Calculated properties

We ran LDA on Pt (space group R-3m) and found that its V/N is 15 Å3/atom. Experimentally, Pt (Fm-3m) has a volume of 15.09 Å³/atom (diffraction). When Ag2ZnPbS4 (silver zinc lead sulfide) (space group I-4) is calculated with r2SCAN+rVV10, the V/N is 23 Å3/atom. We ran MACE-MPA-0 (machine-learned potential) on InGa2Al3As4Sb2 (space group Cm) and found that its V/N is 27 Å3/atom. We ran Stillinger-Weber (force field) on HgZnTe2 (mercury zinc telluride) (space group I-42d) (pressurized to 3 GPa) and found that its V/N is 29 Å3/atom. When KRb3Sr4Bi2As2 (space group Imm2) is calculated with HSE06, the V/N is 44 Å3/atom. We ran r2SCANh+SOC on BaZrP2O8 (space group P-3m1) and found that its V/N is 15 Å3/atom. We ran GGA-PBEsol on Hg3SSeTe (space group Imm2) and found that its V/N is 29 Å3/atom. When Ti2WPd intermetallic (space group P4/mmm) is calculated with GGA-PBEsol, the V/N is 15 Å3/atom. We ran r2SCAN+D3(BJ)-ATM on Cd3HgTe4 (space group R3m) and found that its V/N is 35 Å3/atom. We ran MACE-MPA-0 (machine-learned potential) on K2Na2MgZn3P4 (space group Fmm2) and found that its V/N is 22 Å3/atom. When LiHgI3 (space group C2/m) is calculated with PET-OMat-S+D3(BJ) (machine-learned potential), the V/N is 36 Å3/atom. When stannite Ag2CoSnS4 is calculated with r²SCAN (remark: not the ground state), the V/N is 23 Å3/atom.